{"formula": "rhombohedral gallium antimonide (GaSb)", "sg": "R-3m, no. 166", "case": "uniaxially strained by -1% along [0001]", "measured": "unstrained GaSb (F-43m): band gap 0.8 eV (80 K, optical absorption edge)", "xc": "HSE12s", "calculated band gap [eV]": 0.5}